Simulation summary

| compound | space group | system | theory | calculated E_g [eV] | experiment |
|---|---|---|---|---|---|
| zinc-blende gallium monophosphide | - | - | HSE06 | 2.3 | band gap = 2.3 eV (p-type) |
| V4ZnPbC2 | P-6m2 | - | PBE | 0.0 | - |
| rhombohedral In5Cl9 | R-3c, no. 167 | biaxially strained by +2.4% in the (0001) plane | LDA | 2.5 | - |
| SnO | - | sheet, -2% biaxial strain in its plane | PBE | 3.1 | - |
| monoclinic nickel tungsten oxide | P2/c, no. 13 | +1.5% biaxial (001) strain at constant perpendicular cell length | PW91 | 0.6 | unstrained NiWO4 (monoclinic wolframite, P2/c): band gap = 3.0 eV (powder, 300 K, optical absorption) |
| tetragonal Sr3SnTi2O9 | P4/mmm, no. 123 | - | PBE | 1.9 | - |
| cinnabar HgTe | P3121 | at 1 GPa | HSE06 | 0.8 | HgTe (F-43m) at ambient pressure: band gap = 0 eV (a semimetal, at an unstated temperature) |
| monoclinic HfWO5 | Pm, no. 6 | at 5 GPa | r2SCAN | 1.9 | - |
| tetragonal ordered CdSe0.5Te0.5 | P-4m2, no. 115 | - | AM05 | 0.5 | - |
| tetragonal ordered Ge0.5Sn2.5N4 | I-4, no. 82 | - | HSE06 | 1.3 | - |
| orthorhombic AgCuAu2Sn2 | Cmcm, no. 63 | biaxially strained by +2.4% in the (001) plane | RPBE | 0.0 | - |
| orthorhombic SnSi2O6 | C222, no. 21 | biaxially strained by -1.6% in the (001) plane | HSE06@PBE | 5.1 | - |